| formula | space group | case | measured | functional | remark | result |
|---|---|---|---|---|---|---|
| Mo₂HfN₂ | Immm, no. 71 | - | - | MS-B86bl | - | energy of formation -0.5 eV per atom |
| AlB2-type VB2 | P6/mmm | - | - | r2SCAN+SOC | - | density of states within about 0.4 eV of the Fermi level 0.370 states/eV per atom |
| SnGeSTe | Pm, no. 6 | (100) plane strained biaxially by -1% | - | DFT (PBEsol) | - | volume 27 Å³ per atom |
| ε-InSe | P-6m2 | +1.5% uniaxial strain along [11-20] | - | r2SCAN+D3(BJ) | - | energy relative to the unstrained cell 1.211 meV/atom; uniaxial stress, positive in tension 0.851 GPa |
| Ge₂Si | I4̄m2, no. 119 | [001], [110] shear strain component = +1.5% | - | vdW-DF-cx | - | energy relative to the unstrained cell 0.968 meV/atom; shear stress 0.933 GPa |
| niobium monosulfide | P6̄m2, no. 187 | (101̄0) plane strained biaxially by -1% | - | SevenNet-0 (machine-learned potential) | - | lowest optical phonon at the zone centre (negative if imaginary) 219.5 cm⁻¹ |
| ZnPt₃V₂ | P4/mmm, no. 123 | - | - | hybrid DFT (HSE06) | - | volume 14 Å³ per atom |
| PdSrSb | Cmcm, no. 63 | - | - | vdW-DF2 | doubtful | density of states within about 0.4 eV of the Fermi level 0.765 states/eV per atom |
| Mo2MnVPt4 | Cmmm | - | - | DFT (r2SCAN) | doubtful | lowest optical phonon at the zone centre (negative if imaginary) 75.33 cm⁻¹ |
| Rb2K3NaO2Te | Pmm2 | - | - | DFT (PBEsol) | - | volume 32 Å³ per atom |
| NbTa₂Si | Ama2, no. 40 | - | - | PET-MAD-S 1.6 (machine-learned potential) | doubtful: the cell and its end members may not have kept one structure | energy of mixing from Nb3Si and Ta3Si in the Pm-3n structure 10.17 meV/atom |
| ZnCo₂TiGe₂ | P3̄m1, no. 164 | keeping the ScCo₂ZnGe₂ lattice | - | DFT (r2SCAN) | - | density of states within about 0.2 eV of the Fermi level 0.742 states/eV per atom; Drude plasma energy (mean over directions) 3.179 eV; Drude plasma energy (in the basal plane) 3.111 eV; Drude plasma energy (along c) 3.312 eV; resistivity times mean free path, ρλ (mean over directions) 15.54 10⁻¹⁶ Ω m²; resistivity times mean free path, ρλ (in the basal plane) 16.63 10⁻¹⁶ Ω m² |
| SnZnSSe | Cm, no. 8 | - | - | DFT (r2SCAN) | - | volume 30 Å³ per atom |
| lead(IV) sulfide | I4/mcm, no. 140 | - | - | DFT (PBEsol) | - | highest zone-centre vibration of the computed cell 487.1 cm⁻¹ |
| TiZrAs₂O | C2/m, no. 12 | - | - | DFT (PBEsol) | without LO-TO splitting | top optical phonon 590 cm⁻¹ |
| MgLa2YN | P4/mmm | on the lattice of MgLa2InN | - | DFT (PBEsol) | - | density of states within about 0.2 eV of the Fermi level 1.092 states/eV per atom |
| TiTaSi₄ | Amm2, no. 38 | - | - | TM | - | density of states within about 0.2 eV of the Fermi level 0.427 states/eV per atom |
| Sb₂Te₂O₇ | C2/m, no. 12 | - | - | MACE-MPA-0 (machine-learned potential) | - | volume 17 Å³ per atom |
| Na2TiTeO6 | R3 | -1.6% biaxial strain in the (0001) plane | - | hybrid DFT (HSE06) | - | lowest optical phonon at the zone centre (negative if imaginary) 161.5 cm⁻¹ |
| ScInNa₂SeS₃ | Pm, no. 6 | - | - | r2SCAN+SOC | - | mean electron mass 0.43 electron masses |
| vanadium | P6/mmm, no. 191 | - | V (Im-3m): plasma energy = 4.92 eV (from infrared Drude fit, optical), plasma energy = 5.2 eV, plasma energy = 4.9 eV (295 K, Drude fit) | DFT (PBEsol) | - | density of states within about 0.2 eV of the Fermi level 1.170 states/eV per atom; mean Fermi velocity 3.587 10⁵ m/s; Drude plasma energy (mean over directions) 6.261 eV; Drude plasma energy (in the basal plane) 5.167 eV; Drude plasma energy (along c) 8.013 eV; resistivity times mean free path, ρλ (mean over directions) 5.572 10⁻¹⁶ Ω m² |
| HgSnS₂ | P3̄m1, no. 164 | - | - | hybrid DFT (HSE06) | - | calculated band gap 0.5 eV |
| post-perovskite calcium stannate | - | uniaxial strain ∥ [100]: -2% | - | DFT (r2SCAN) | - | lowest optical phonon at the zone centre (negative if imaginary) 91.97 cm⁻¹; mean electronic relative permittivity 3.884; long-wavelength refractive index (mean over directions) 1.971 |
| BeCd2Se3 | P3m1 | - | - | DFT (LDA) | doubtful: it includes the strain energy of another functional's geometry | energy of formation -0.5 eV per atom |